Simulation summary

MoN in P6$_{3}$/mmc, no. 194, -1% biaxial strain parallel to (0001) / MACE-MPA-0 (machine-learned potential) / E$_{strained}$ − E$_{unstrained}$: 5.203 meV per atom / mean biaxial stress (tension positive): -8.630 GPa
NbMo3C2N2 in P3m1, -0.8% uniaxial strain along [11-20] / MACE-MPA-0 (machine-learned potential) / volume per atom: 10.5 Å3/atom
cubic ZnS, biaxially strained by +2.4% in the (001) plane, cell otherwise fixed / r2SCAN meta-GGA / average electron effective mass: 0.18 m_0 [observed: unstrained ZnS (cubic, F-43m): electron mass 0.34 m_e]
Hf$_{3}$VSe$_{8}$, nanosheet, biaxial in-plane strain ε = -0.8% / PET-OMAD-S (machine-learned potential) / E$_{strained}$ − E$_{unstrained}$: 1.080 meV per atom / mean in-plane stress (σ$_{xx}$ + σ$_{yy}$)/2 (negative in compression): -0.591 N/m
Ge$_{3}$Cl$_{8}$ in P2$_{1}$/c, no. 14, uniaxially strained by +0.8% along [010] / rev-vdW-DF2 / cell length a: 6.889 angstrom / unit-cell parameter b: 6.331 angstrom / lattice parameter c: 13.20 angstrom / ρ: 3.102 g/cc / mean NN distance: 2.369 angstrom / smallest first-neighbour distance of germanium: 2.280 angstrom
ordered TiGe$_{0.5}$Si$_{1.5}$ in P2/c, no. 13, -1% biaxial strain parallel to (001) / DFT (PBEsol) / cell length a: 4.766 angstrom / unit-cell parameter b: 8.194 angstrom / lattice parameter c: 4.911 angstrom / ρ: 5.005 g/cc / mean NN distance: 2.541 angstrom / smallest first-neighbour distance of titanium: 2.548 angstrom
HfNiSi in F-43m / DFT-LDA / directional harmonic mean hole mass ⟨1/m$_{h}$*⟩⁻¹: 0.735 m_0
HgF in P6$_{3}$mc, no. 186 / r2SCAN+D3(BJ) / volume per atom: 17.1 Å3/atom [observed: HgF (I4/mmm): volume 18.25 Å³/atom (diffraction)]